Benchmark for Na2BaFeV2O8 (P-3m1)

Volume
- calculated, DFT (PBEsol): 13.23 Å³/atom
- calculated, r2SCAN meta-GGA: 13.44 Å³/atom
- calculated, r²SCAN+U: 13.71 Å³/atom
- calculated, MACE-MPA-0 (machine-learned potential): 14.52 Å³/atom
- experiment: 13.65 Å³/atom (293 K, diffraction)

Lattice constant a
- calculated, r2SCAN meta-GGA: 5.57 Å
- experiment: 5.573 Å (293 K, diffraction)

Lattice constant c
- calculated, r2SCAN meta-GGA: 7.002 Å
- experiment: 7.103 Å (293 K, diffraction)